DFT results

Calculations on manganese aluminum [Pm3̄m] with r2SCAN (remark: without LO-TO splitting) yield a highest Γ-point phonon frequency of 308 cm-1.

With LDA, we obtain for Mg₂YFe₂ intermetallic [I4/mmm] an E_form of 0.21 eV/atom.

With Stillinger-Weber (force field), we obtain for Cd₅SSe₂Te₂ [R3m] (remark: without LO-TO splitting) a highest Γ-point phonon frequency of 345 cm-1.

With PBEsol, we obtain for Al₄P₃As [Pmm2] a m_e* of 0.30 m_0.

Calculations on MoRu2Ni [P-6m2] (at 3 GPa) with WC yield an electronic density of states near the Fermi level (within about 0.2 eV) of 1.309 states/eV per atom and a mean Fermi speed of 3.107 10⁵ m/s.

Calculations on BeCuF₄ (beryllium copper fluoride) [P2₁/c] with MS2 (remark: doubtful: it includes the strain energy of another functional's geometry) yield an E_form of -2.26 eV/atom.

Calculations on nickel orthovanadate [P1̄] with PBEsol yield an E_form of -1.58 eV/atom.

Calculations on Hg₂Zn₄S₃Se₃ [P3m1] (uniaxial strain ε = -1% along [0001]) with HSE06 yield a calculated smallest direct gap of 1.536 eV, a strain energy of 0.689 meV atom⁻¹ and a uniaxial stress σ (positive in tension) of -0.932 GPa.

With PBEsol+SOC, we obtain for Fe2Co3Ge [P-3m1] (-3% uniaxial strain along [0001], other dimensions held) a magnetization M of 1.64 μB/atom.

Calculations on CsRbIBr [Imm2] with r2SCAN yield a density of 3.552 g/cm3, a mean NN distance of 3.610 Å, a length of lattice vector a of 5.027 Å, a b of 18.07 Å, a unit-cell edge length c of 8.754 Å and an average distance between Br and its 6 nearest neighbours of 3.635 Å.

Calculations on Sr3GeO [Imma] (on the lattice of Ba3GeO) with HSEsol+SOC yield a calculated smallest direct gap of 0.500 eV.

With PBEsol, we obtain for Rb₂SrPb₂Se₄ (rubidium strontium lead selenide) [C2/m] a polycrystalline shear wave velocity of 1.303 km s⁻¹ and a Debye temperature derived from elastic moduli of 134.2 K.

Calculations on BaMoAsO₆ [P312] with PBEsol (remark: doubtful) yield a Hill shear modulus of 38.73 GPa, a Young's modulus (Voigt–Reuss–Hill average) of 102.4 GPa, an elastic tensor component C11 of 221.0 GPa, an elastic tensor component C12 of 116.3 GPa, an elastic tensor component C13 of 46.61 GPa and an elastic tensor component C33 of 101.5 GPa.

Calculations on BaNbSbO₆ [Cm] with PBEsol (remark: without LO-TO splitting) yield a highest Γ-point phonon frequency of 822 cm-1.

With rVV10, we obtain for HfSn₂S₆ (hafnium tin sulfide) [P3̄1m] a calculated smallest direct gap of 0.450 eV.

With LDA, we obtain for rhombohedral trinickel disulfide a volume of 12.5 Å³ per atom. When it is measured, the volume is 13.50 Å³/atom (diffraction).

With optPBE-vdW, we obtain for TaPd₂ intermetallic [Immm] (remark: doubtful: the average over energy may be far from the value at the Fermi level itself, and can even change the other way) an electronic density of states near the Fermi level (within about 0.2 eV) of 0.603 states/eV per atom.

Calculations on double perovskite tricalcium tungstate ([100], [010] shear strain component = +1.5%) with HSE06 yield a calculated energy gap of 4.70 eV. Experimentally, unstrained Ca3WO6 (P21/c) has a band gap of 3.6 eV (powder, diffuse reflectance).

With r2SCAN, we obtain for IrSn₂ intermetallic [P4₂/mnm] an E_form of -0.22 eV/atom.

Calculations on beryllia [P4₂/mnm] (biaxially strained by +1.2% in the (100) plane) with HSE06 yield a calculated smallest direct gap of 8.915 eV. In the lab, unstrained BeO (wurtzite, P63mc) shows a band gap of 10.6 eV.

Calculations on PbFCl-type lanthanum fluoride selenide [P4/nmm] with PET-MAD-S 1.6 (machine-learned potential) (remark: without LO-TO splitting) yield a highest Γ-point phonon frequency of 284 cm-1.

Calculations on cesium tetrafluoroaluminate [P4/mmm] with BEEF-vdW yield a lowest optical-branch frequency at the BZ center (negative for an imaginary mode) of 75.41 cm-1.

With LDA, we obtain for KLa₂NbO₆ (potassium lanthanum niobium oxide) [C2/m] ((010) plane strained biaxially by +3%, remaining dimensions unchanged) a calculated energy gap of 3.66 eV.

Calculations on Ti₄InSiC₂ [P6̄m2] with r2SCAN yield an electronic density of states near the Fermi level (within about 0.2 eV) of 0.391 states/eV per atom.

With PBEsol, we obtain for Ga₃AlN₂Sb₂ [R3m] (remark: without LO-TO splitting) a highest Γ-point phonon frequency of 702 cm-1.

Calculations on Li2PdIn [F-43m] with r2SCAN yield a λ of 0.398 and an electronic mean free path at room temperature of 11.28 nm.

Calculations on Mn2NiPt9 [P-3m1] with r2SCAN (remark: without LO-TO splitting) yield a highest Γ-point phonon frequency of 213 cm-1.

Calculations on Li₂CaMg₃Au₆ intermetallic [Cmmm] with MACE-MPA-0 (machine-learned potential) yield a Hill shear modulus of 16.90 GPa, a Young's modulus (Voigt–Reuss–Hill average) of 46.03 GPa, a highest zone-center phonon frequency of the computed cell of 282.1 cm-1, an enthalpy of mixing ΔH_mix from the P4/mmm end members CaMgAu₂ and LiMgAu₂ of 28.48 meV atom⁻¹, a Poisson's ratio (Hill) of 0.362 and a longitudinal acoustic velocity (polycrystalline average) of 2.835 km s⁻¹.

With PBEsol, we obtain for Pb₂LaNbO₆ (lead lanthanum niobium oxide) [I4/m] (cell parameters taken from Ba₂LaNbO₆) a calculated smallest direct gap of 1.849 eV.

Calculations on PbSi2CGe2 [Imm2] with r2SCAN yield an electronic density of states near the Fermi level (within about 0.2 eV) of 0.341 states/eV per atom.

With optB88-vdW, we obtain for alpha-titanium ([112̄0], [11̄00] shear strain component = +4.5%) a lowest optical-branch frequency at the BZ center (negative for an imaginary mode) of 122.9 cm-1.

Calculations on Rb₂Li₂SnO₄ (rubidium lithium tin oxide) [C2/m] with PBEsol yield a low-frequency dielectric constant of 11.0.